DFT results

SrHI₃O₉ [P2₁/c] by r²SCAN+D3 → lattice constant a 7.045 Å, lattice constant b 15.909 Å, lattice constant c 7.321 Å, cell angle β 93.51 degrees
PbO-type ferrous telluride by BEEF-vdW → energy of formation -0.06 eV/atom
K2NiF4-type SRO214 by rev-vdW-DF2 → volume 13.6 Å³/atom; vs measured: volume = 13.75 Å³/atom (diffraction)
cotunnite-type plumbous bromide [Pnma] by PET-OMATPES (a learned potential that was trained on r²SCAN), at its own relaxed structure and not DFT's → energy of formation -1.07 eV/atom; vs measured: formation enthalpy = -66.2 kcal/mol, or -0.957 eV/atom (PbCl2 type, 298 K)
pyrochlore ytterbium dititanate by B3LYP → isotropic shear modulus 108 GPa, isotropic Young's modulus 276 GPa, isotropic Poisson's ratio 0.271, elastic constant C11 367 GPa, elastic constant C12 118 GPa, elastic constant C13 118 GPa
K2Si4O9 [P63/m] by BLYP → lattice constant a 6.765 Å, lattice constant c 9.672 Å; vs measured: a = 6.612, c = 9.51 Å (diffraction)
C15 LaRh₂ [Fd-3m] by vdW-DF-cx → lattice constant a 7.591 Å; vs measured: a = 7.646 Å (C15, X-ray diffraction)
C40 tantalum disilicide [P6₄22] by BLYP → lattice constant a 4.897 Å, lattice constant c 6.652 Å; vs measured: a = 4.77, c = 6.55 Å
cobalt disulphide [Pa-3] by r2SCAN → lattice constant a 5.527 Å; vs measured: a = 5.52 Å (pyrite type)
marcasite-type ruthenium diphosphide by LAK → volume 14.9 Å³/atom; vs measured: volume = 14.42 Å³/atom (diffraction)
Ca2N [R-3m] by rVV10 → volume 23.7 Å³/atom; vs measured: volume = 24.02 Å³/atom (298 K, diffraction)
omeiite (OsAs₂) [Pnnm], single point on the r2SCAN geometry by PBEsol-1/2 → calculated least direct gap 1.04 eV
CsSnI3 [Pnma] by r²SCAN0 (remark: it relaxed far from the starting structure) → calculated least direct gap 1.77 eV
monoclinic CuO [C2/c] by LAK → volume 11.3 Å³/atom; vs measured: volume = 10.13 Å³/atom (diffraction)
fcc iridium [Fm-3m] by BEEF-vdW → bulk modulus 325 GPa; vs measured: bulk modulus = 364 GPa
iron trigallide [P4₂/mnm] by r²SCAN0 → volume 15.1 Å³/atom; vs measured: volume = 16.07 Å³/atom (diffraction)
BiCuOSe [P4/nmm] by B3LYP → calculated band gap 1.33 eV; vs measured: band gap = 0.82 eV (powder, infrared diffuse reflectance)
Ta₂AlC MAX phase [P6₃/mmc] by r2SCAN → isotropic shear modulus 129 GPa, isotropic Young's modulus 321 GPa, isotropic Poisson's ratio 0.243, elastic constant C11 359 GPa, elastic constant C12 134 GPa, elastic constant C13 134 GPa; vs measured: shear modulus = 121 GPa (polycrystal, experiment), Young's modulus = 292 GPa (polycrystal, experiment), Poisson's ratio = 0.2 (211 MAX phase)
cubic europous fluoride by BLYP → bulk modulus 63 GPa; vs measured: bulk modulus = 64.4 GPa (fluorite, single crystal, 300 K, adiabatic, from single-crystal constants, ultrasonic pulse)
uranous oxide [Fm-3m] by RPBE → isotropic shear modulus 80.5 GPa, isotropic Young's modulus 211 GPa, isotropic Poisson's ratio 0.311, elastic constant C11 355 GPa, elastic constant C12 101 GPa, elastic constant C13 101 GPa; vs measured: shear modulus = 87 GPa (cubic, polycrystal, 293 K), Young's modulus = 200 GPa (typical ceramic), Poisson's ratio = 0.3 (typical ceramic), C11 = 396 GPa (298 K, ultrasonic pulse), C12 = 121 GPa (single crystal, 300 K)
RbAg₂SbS₄ [P3₂21] by vdW-DF-cx → lattice constant a 6.598 Å, lattice constant c 16.588 Å; vs measured: a = 6.63, c = 16.7 Å (diffraction)
zero-dimensional perovskite tetracesium lead hexabromide [R-3c] by SCAN → volume 43.0 Å³/atom; vs measured: volume = 42.74 Å³/atom (293 K, diffraction)
chromous orthosilicate [Fddd] by r²SCAN+U → lattice constant a 5.686 Å, lattice constant b 9.687 Å, lattice constant c 11.179 Å; vs measured: a = 5.701, b = 9.585, c = 11.165 Å (diffraction, on the paper's own axes)
Tl₂Hg₃Se₄ [C2/c] by optB88-vdW → calculated band gap 0.94 eV; vs measured: optical gap = 1.57 eV (at an unstated temperature)